Computed values

crystal; space group; system; theory; result; experimental value
α-BeSO4; -; (001) in-plane biaxial strain of +2%; PBEsol; V/N 12.2 A^3/atom; unstrained BeSO4 (I-4): volume 11.59 Å³/atom (diffraction)
BAlPSb; P3m1; -; PBEsol; "calculated density 4.090 g cm⁻³; mean nearest-neighbour distance 2.155 Å; cell length a 3.752 Å; c 6.343 Å; ⟨dNN⟩ (B site, 4-fold coordination) 2.227 Å"; -